Simulation summary

* Sc3PtNi2 (No. 123): vdW-DF volume 16.9 Å³ per atom
* AlGa2B2P5 (No. 44): HSE06 volume 16.5 Å³ per atom
* Rb2GeAs2 (Ibam): HSE06 volume 34.1 Å³ per atom
* HfPd2Cu (No. 139): HSE06 volume 15.4 Å³ per atom
* ZrFeCo4 (No. 216): EAM (force field) volume 12.6 Å³ per atom
* ZrNbMo (No. 156): WC volume 18.0 Å³ per atom
* MgTiAuZn (F-43m): PBEsol volume 16.2 Å³ per atom
* AgPtCuAl (No. 47): HSE06 volume 14.6 Å³ per atom
* Pt2AgZn (Pmmm): PET-OMAD-S (machine-learned potential) volume 14.9 Å³ per atom
* ScSb (P63/mmc): PBEsol volume 30.5 Å³ per atom [experimental value: ScSb (Fm-3m): volume 25.14 Å³/atom (diffraction)]
* Zn2SnPbSb4 (No. 82), at 1.5 GPa: PBEsol volume 30.7 Å³ per atom
* PtCd3 (No. 47): r2SCAN volume 18.7 Å³ per atom
* Sc2GaP (Cmcm), +0.5% biaxial strain in the (001) plane: PBEsol volume 18.9 Å³ per atom
* InAlB2P4 (Pmm2), at 10 GPa: LDA volume 15.0 Å³ per atom
* Hf2MnNi (No. 71): PBEsol volume 15.3 Å³ per atom
* MoO3-II (P21/m): rVV10 volume 12.9 Å³ per atom [experimental value: MoO3 (Pnma): volume 12.68 Å³/atom (diffraction)]
* Ba2Sn3O8 (No. 12): vdW-DF3-opt1 volume 16.3 Å³ per atom
* RbAgTe (No. 194): HSE06 volume 35.2 Å³ per atom
* RbCsMgBr4 (I4mm): vdW-DF2 volume 37.5 Å³ per atom
* YSI (No. 59): rev-vdW-DF2 volume 34.2 Å³ per atom
* V2Pd (No. 129): LDA volume 13.1 Å³ per atom
* CuAl (Pm-3m), +0.8% biaxial strain in the (001) plane: HISS volume 13.2 Å³ per atom [experimental value: unstrained CuAl (C2/m): volume 14.03 Å³/atom (diffraction)]
* ordered WS0.5Se1.5 (No. 164): r2SCAN+rVV10 volume 20.2 Å³ per atom
* CaTaNbO6 (No. 8): PBEsol volume 13.6 Å³ per atom